Within HSE06, trigonal RuNiLiF6 in P312 is found to have a computed band gap of 2.75 eV.

Within LDA, hexagonal SnP in P6_3/mmc (compare: mixture) is found to have a volume in LDA of 25.42 Å³ per atom and a formation energy in LDA of 0.079 eV per atom.

rhombohedral Bi2Te3 in R-3m was studied in r²SCAN+D4, where its magnetic moment equals 0.00 μB/atom.

cubic HgLa3N in Pm-3m was studied in PBE, where its magnetic moment equals 0.00 μB/atom.

CdAlPS in Pmm2 was studied in r²SCANh, where its computed band gap equals 2.68 eV.

rhombohedral FeLaO3 in R-3 was studied in r²SCAN+U, where its formation energy equals -2.62 eV/atom. Experiment gives FeLaO3 (Pnma) a formation enthalpy of -1351 kJ/mol (compiled experimental thermochemistry).

CsTlTiO3 in Cmcm was studied in HSEsol, where its volume equals 19.6 Å³/atom.

Within HSE06, Cu4TiS4 in I-42m is found to have a computed least direct gap of 2.74 eV.

tetragonal RhFe2P in I-4 was studied in r2SCAN, where its formation energy equals -0.36 eV/atom.

Within PBEsol, Na2ZnS2 in Ibam is found to have a volume of 20.6 Å³/atom.

Na6O(SeO4)2 in Fm-3m was studied in r2SCAN, where its density equals 3.02 g/cm³, its energy above competing phases equals 14 meV/atom and its cohesive energy equals 3.65 eV/atom.

Within r2SCAN, tetragonal TlRbTe2 in I4/mcm is found to have a volume of 38.0 Å³/atom.

Within PBE, hexagonal MoWC2 in P-6m2 is found to have a bulk modulus of 367 GPa. As measured, Mo0.5W0.5C (alloy, P-6m2) has a bulk modulus of 399.9 GPa (in situ high-pressure XRD).

Within r²SCAN+rVV10, trigonal ThCu2BaSe4 in P-3m1 is found to have a magnetic moment of 0.00 μB/atom.

Ca3Th3Sb2Se6 in C2 was studied in r2SCAN, where its magnetic moment equals 0.00 μB/atom.

monoclinic Ag3CrZr2 in Cm was studied in PBE, where its volume equals 19.2 Å³/atom.